First-principles data

orthorhombic ordered In0.5Ga0.5As (Fdd2, orthorhombic) by GGA-PBEsol -> relative energy vs. Pmn21 ordering -6.232 meV atom⁻¹
CuPt-ordered In0.5Ga0.5P, under an applied pressure of 3 GPa by mBJ -> computed band gap 1.86 eV; vs expt.: In0.5Ga0.5P (CuPt-ordered, R3m) at ambient pressure: band gap = 1.85 eV (298 K, ordered alloy, smallest gap observed)
rhombohedral ordered In0.4Al0.6P0.4As0.6 (R3m, rhombohedral), under an applied pressure of 2 GPa by MACE-MPA-0+D3(BJ) (machine-learned potential) -> lowest optical-branch frequency at the BZ center (negative for an imaginary mode) 39.42 1/cm
orthorhombic ordered Zr0.5Hf0.5Cu (Pmma, orthorhombic) by PET-OMat-S (machine-learned potential) -> isotropic shear modulus μ (Hill approximation) 35.14 GPa, Young's modulus (Voigt–Reuss–Hill average) 96.06 GPa
orthorhombic ordered Ba0.5Sr0.5ZrO3 (Pmm2, orthorhombic) by GGA-PBEsol -> isotropic shear modulus μ (Hill approximation) 82.35 GPa, Young's modulus (Voigt–Reuss–Hill average) 209.8 GPa, isotropic Poisson ratio (VRH) 0.274, vL (polycrystal) 6.750 km/s, transverse acoustic velocity vT in polycrystalline form 3.766 km/s
In3Na5O4 (C2/m) by SevenNet-0 (machine-learned potential) -> bulk elastic modulus 41 GPa
MoS2 (molybdenum(IV) sulfide), 2D sheet, uniaxially strained by -0.5% along a shortest lattice vector by DFT-LDA -> lowest optical-branch frequency at the BZ center (negative for an imaginary mode) 290.1 1/cm
rhombohedral YKS2 (R-3m, rhombohedral), uniaxial [11-20] strain of +1.5%, laterally clamped by r²SCAN -> mean NN distance 2.871 angstrom, minimum distance from K to its nearest neighbors 3.192 angstrom, maximum first-shell bond length around potassium 3.216 angstrom
orthorhombic VPF (Cmmm, orthorhombic) by GGA-PBE (remark: not the ground state; doubtful: it includes the strain energy of another functional's geometry) -> formation enthalpy -1.17 eV/atom
cubic cesium tin(IV) bromide by DFT-LDA -> V/N 31.9 A^3/atom
cubic SiC7 (P-43m, cubic) by GGA-PBEsol (remark: without LO-TO splitting) -> ω_max(Γ) 1224 1/cm
cubic TiAs (titanium arsenide) (Fm-3m, cubic) by PET-OMat-S (machine-learned potential) -> isotropic shear modulus μ (Hill approximation) 49.92 GPa, Young's modulus (Voigt–Reuss–Hill average) 130.9 GPa, ΔE relative to P63/mmc 95.89 meV atom⁻¹, isotropic Poisson ratio (VRH) 0.311, vL (polycrystal) 5.593 km/s, transverse acoustic velocity vT in polycrystalline form 2.928 km/s
trigonal Ga2NP (P3m1, trigonal), +2.4% strain applied along the [0001] axis by DFT-LDA -> DOS within ~0.2 eV of EF 0.095 states/eV per atom, strain-induced change in total energy 6.216 meV atom⁻¹, uniaxial tensile stress (negative in compression) 5.409 GPa
spinel CdSc2S4 by HSE -> computed Eg (direct) 2.000 eV; vs expt.: optical gap = 2.3 eV (spinel, optical absorption)
tetragonal Ag2MgGeTe4 (I-4, tetragonal), (001) in-plane biaxial strain of -2.4% by GGA-PBEsol -> V/N 30.4 A^3/atom
orthorhombic In2ScN3 (Cmc21, orthorhombic), +1% strain applied along the [001] axis by GGA-PBEsol -> computed Eg (direct) 1.662 eV
hexagonal VMnTe4 (P-6m2, hexagonal) by SevenNet-0 (machine-learned potential) (remark: doubtful: it includes the strain energy of another functional's geometry) -> formation enthalpy -0.18 eV/atom
wurtzite aluminium phosphide (P63mc, hexagonal), +1% strain applied along the [1-100] axis by PET-OMat-S+D3(BJ) (machine-learned potential) -> V/N 20.4 A^3/atom
monoclinic CuNa2F4 (P21/c, monoclinic), (100) biaxial strain, ε∥ = +1.5%, ε⊥ = 0 by GGA-PBEsol (remark: doubtful) -> conduction-band effective mass 4.53 m₀
hexagonal GeS (germanium monosulfide) (P63/mmc, hexagonal) by rVV10 -> V/N 21.4 A^3/atom; vs expt.: GeS (Pnma): volume = 20.48 Å³/atom (diffraction)
trigonal ordered Cd0.5Hg0.5Se0.5Te0.5 (P3m1, trigonal) by GGA-PBEsol (remark: doubtful) -> isotropic shear modulus μ (Hill approximation) 12.75 GPa, Young's modulus (Voigt–Reuss–Hill average) 34.99 GPa, C11 63.64 GPa, C12 41.83 GPa, C13 31.58 GPa, C33 74.69 GPa
monoclinic Bi4NO4Br (C2/m, monoclinic) by SevenNet-0 (machine-learned potential) -> V/N 19.3 A^3/atom
monoclinic Fe4OF7 (Pc, monoclinic) by PBE+U -> formation enthalpy -2.45 eV/atom
La2YLuO6 (P3m1) by MACE-MPA-0 (machine-learned potential) (remark: without LO-TO splitting) -> ω_max(Γ) 569 1/cm